Ca2SiO4 (Cm) by DD-RSH-CAM → computed difference between the lowest direct and fundamental band gaps (E_dir − Eg) in DD-RSH-CAM 0.03 eV
orthorhombic LaNdMn2As2Te2 (Pmm2) by r2SCAN+rVV10 (remark: 4f moments left out) → magnetic moment 0.0 μ_B/atom
monoclinic Mn4(SeO3)3(TeO3) (Pm), (110) surface plane by r2SCAN+U → surface energy σ 0.5 J/m^2
tetragonal Mg-Au compound MgAu (I41/amd), (116) surface plane by r2SCAN meta-GGA → surface energy σ 0.8 J/m^2
cubic K16LiV8Mn7H48 (Fm-3m), (111) surface plane by r2SCAN+rVV10 → surface energy σ 0.9 J/m^2
FeInIrS5 (C2/m) by r2SCAN+rVV10 → maximum on-site magnetic moment 3.09 Bohr magnetons, magnetisation μ0M 0.00 T, energy of the lowest non-ferromagnetic order relative to the ferromagnetic state -169 meV per magnetic atom
scheelite-type CaMoO4 (I41/a) by r2SCAN meta-GGA → mean atomic volume 13 Å³/atom [experiment: volume 12.98 Å³/atom (diffraction)]
Heusler Fe2TiSn (Fm-3m) by r2SCAN meta-GGA → mean atomic volume 14 Å³/atom [experiment: volume 13.96 Å³/atom (diffraction)]
Na2BeSiO4 (I-4), (112) surface by r2SCAN meta-GGA → surface energy σ 0.9 J/m^2
triclinic iron chromium vanadium oxide FeCrV2O8 (P1) by r2SCAN+U → G 65 GPa, E 169 GPa
triclinic TaNbO4F2 (P1) by r2SCAN meta-GGA → D_calc 5.30 g/cm^3, atomization energy per atom 6.59 eV per atom
trigonal K3Mg3Co5Te4O24 (P312), non-spin-polarized by r2SCAN+rVV10 → B0 58 GPa
orthorhombic Al2O2(CO3) (Pca21) by r2SCAN+rVV10 → formation enthalpy -2.6 eV per atom
cubic Ti-Nb-Al compound TiNb2Al (Fm-3m) by r2SCAN meta-GGA → mean atomic volume 17 Å³/atom
triclinic Y4B3C4 (P-1) by r2SCAN+rVV10 → magnetic moment 0.0 μ_B/atom
tetragonal V4O4(PO4)F (P4/n) by r2SCAN+U → B0 121 GPa
orthorhombic titanium niobium iron antimonide Ti3NbFe6Sb4 (Cmm2) by r2SCAN meta-GGA (remark: the magnetic order is undecided) → maximum on-site magnetic moment 2.41 Bohr magnetons, magnetisation μ0M 0.13 T, spin polarization ratio at the Fermi energy (absolute value) 24 %, energy of the lowest non-ferromagnetic order relative to the ferromagnetic state -23 meV per magnetic atom
tetragonal vanadium manganese hydride VMn4H5 (I4/m) by r2SCAN meta-GGA → maximum on-site magnetic moment 2.70 Bohr magnetons, magnetisation μ0M 1.51 T, spin polarization ratio at the Fermi energy (absolute value) 60 %
monoclinic gold ruthenium oxide Au2RuO3 (Pm) by r2SCAN meta-GGA → magnetic moment 0.0 μ_B/atom
Ti4In3B2 (Pmmm) by r2SCAN meta-GGA → maximum on-site magnetic moment 1.04 Bohr magnetons, magnetisation μ0M 0.00 T, spin polarization ratio at the Fermi energy (absolute value) 0.00 %
monoclinic Nb-Mn-Be-Zn compound Nb8Mn12Be3Zn (P2/m) by DFT (PBEsol) → mean atomic volume 12 Å³/atom
CsPbSn (I-42m) by HSE06 hybrid DFT → computed bandgap 0.6 eV
Sr2LaCoO5 (Pmma) by HSE06 hybrid DFT → computed Eg (direct) 2.88 eV, D_calc 6.08 g/cm^3
Y2TaO5 (P-1) by r2SCAN meta-GGA → D_calc 6.41 g/cm^3, atomization energy per atom 7.20 eV per atom